Calculated properties

PBEsol predicts that neutral B_i in rock-salt zirconium nitride (Fm-3m, cubic) (32-atom supercell, N-rich conditions) (remark: doubtful) has an E_f of 3.9 eV.
optB88-vdW predicts that a sheet of CdH2O2 (P-3m1) (3 layers) has an electron affinity of 2.7 eV.
PET-OMat-S+D3(BJ) (machine-learned potential) predicts that KAlTe2 (I4/mcm, tetragonal) has a formation enthalpy of -0.8 eV per atom.
r2SCAN gives the (11-20) surface of InGaNAs (P3m1, trigonal) (7.6 Å slab) (remark: doubtful: it includes the strain energy of another functional's geometry) a surface energy γ of 0.6 J/m².
PBE gives the (10-10) surface of Al6As5P (P31m) (12.0 Å film) a computed direct band gap of 1.696 eV.
PBEsol gives Mg2GeSiN4 (Pc) an atomic volume of 11 Å3/atom.
LDA predicts that Se_Br in CaCl2-type calcium bromide (Pnnm, orthorhombic) (1 out of 16) has a net magnetic moment of the simulation cell (spin only) of 1 Bohr magnetons and a maximum local spin moment of 0.567 Bohr magnetons.
r2SCAN gives the (100) surface of Ga2AlP3 (I-4m2) (5.8 Å film) (remark: doubtful: it includes the strain energy of another functional's geometry) a surface energy γ of 1.0 J/m².
PBE predicts that the (11-20) surface of NiAs-type chromium monotelluride (P6_3/mmc, hexagonal) (8.1 Å slab) (remark: doubtful: it includes the strain energy of another functional's geometry) has a surface energy γ of 0.5 J/m².
r²SCAN+rVV10 gives Na2CaV4O12 (P4/nbm) (remark: doubtful: it includes the strain energy of another functional's geometry) a formation enthalpy of -2.7 eV per atom.
r2SCAN gives neutral V_Si (site 1 of 2) in 6R-calcium disilicide (24-atom supercell) a DOS near EF (about ±0.4 eV) of 0.194 states/eV per atom.
PBEsol predicts that a (0001) slab of Ti (titanium) (ca. 12 Å thick, outermost titanium exchanged for tantalum) has a DOS near EF (about ±0.2 eV) of 1.628 states/eV per atom.
PBE predicts that neutral V_W in WReO6 (P4/mmm, tetragonal) (32-atom simulation cell, with respect to the elemental phases) has an E_f of 14.9 eV.
AM05 predicts that CsRbCd2Br6 (Fm-3m, cubic) has a Debye temperature from elastic constants of 167.0 K.
MEAM (force field) predicts that Mn (manganese) (Fm-3m, cubic) has a longitudinal wave speed cL in a polycrystal of 5.094 km s⁻¹, a vt (polycrystal) of 2.333 km s⁻¹ and a Debye temperature from elastic constants of 337.1 K. Measurements on Mn (A12, I-43m) find a transverse speed of sound of 3280 m/s. Measurements on Mn (phase not stated) find a Debye temperature of 410 K (low temperature limit). Measurements on Mn (α, I-43m) find a longitudinal speed of sound of 5560 m/s (293 K).
PBEsol gives a neutral Sc-on-In antisite in Sc3In2N5 (Immm) (30-atom cell) a mean radial shift ⟨Δr⟩ of the defect's first neighbours (negative if inward) of -0.051 angstrom and a maximum atomic displacement in the host lattice of 0.065 angstrom.
PBE gives In substituting for Mg in SrMg2As2 (P-3m1) (under -3% of biaxial strain in the (0001) plane (on the ordered crystal's own axes), 25% In) (remark: doubtful: the moment doesn't fit the electron count, so bands are partly filled on this k-mesh) a computed max. energy gap near EF of 0.253 eV and a computed E_LUMO − E_HOMO of 0.000 eV.
PET-OMAD-S (machine-learned potential) gives a sheet of Al4Ga2Se3S3 a mixing enthalpy ΔH_mix with respect to Ga2SeS and Al2SeS in the same 2D structure of -0.057 meV/atom.
MACE-MPA-0 (machine-learned potential) predicts that O_N (site 1 of 8) in Ge2SiN4 (Pm, monoclinic) (1 out of 16) has a ΔE_sub of -2.1 eV.
SCC-DFTB+LJ (tight binding) gives N_C in a sheet of C (carbon) (N doping level: 5.56%) (remark: doubtful: the moment doesn't fit the electron count, so bands are partly filled on this k-mesh) a net magnetic moment of the simulation cell (spin only) of 0.555 Bohr magnetons and a maximum local spin moment of 0.086 Bohr magnetons.
PBEsol gives the (001) surface of CrNb2CN2 (Immm) (13.8 Å film) a mean distance to the closest neighbouring atom of 2.087 angstrom, a slab thickness between the outermost nuclei of 12.20 angstrom and a minimum nearest-neighbour distance of 2.026 angstrom.
r2SCAN gives 3C-silicon carbide (F-43m, cubic) an atomic volume of 10 Å3/atom. When it is measured, the volume is 10.35 Å³/atom (diffraction).
r2SCAN gives In2Ga4AsP5 (Cm, monoclinic) an electron band mass of 0.12 m_0.
r2SCAN predicts that the (010) surface of Ti3CrCN3 (Cm) (4.5 Å film) has a DOS near EF (about ±0.2 eV) of 0.434 states/eV per atom, a DOS spin polarization near EF of 20.20 % and a maximum local spin moment of 1.905 Bohr magnetons.
PBE predicts that Te substituting for As in CuAu-ordered Ga2PAs (P-4m2) (1 in 8) has a computed max. energy gap near EF of 0.990 eV and a computed E_LUMO − E_HOMO of 0.000 eV. In the lab, undoped Ga2PAs (alloy, F-43m) shows a band gap of 2.0 eV (300 K).
LDA predicts that Cl_O (next to 2 Ti) in Pb2ZrTiO6 (PZT 50/50) (Pmm2, orthorhombic) (1 out of 24) (remark: doubtful) has a net magnetic moment of the simulation cell (spin only) of 0.002 Bohr magnetons and a maximum local spin moment of 0.001 Bohr magnetons.
PBEsol gives Ba2TaSnO6 (P4/mmm, tetragonal) a K0 of 136 GPa.
PBEsol gives Zn4HfZr3O12 (R3, rhombohedral) an electron band mass of 0.46 m_0.
WC gives the (001) surface of rock-salt lead sulfide (14.8 Å slab) an electron affinity of 3.5 eV. Experimentally, PbS (Fm-3m) has an electron affinity of 4.6 eV (300 K).
r²SCAN+D4 gives the (0001) surface of α-quartz SiO2 (P3221) (9.1 Å film) an IP of 8.7 eV. In experiments on SiO2 (amorphous), the ionisation energy is 9.4 eV.
vdW-DF2 gives the (010) surface of W3Mo2 (Fmmm, orthorhombic) (8.9 Å slab) a DOS near EF (about ±0.2 eV) of 0.867 states/eV per atom.
PBEsol gives the (110) surface of HfSiO4 (F-43m) (11.7 Å film) an electron affinity of 4.7 eV.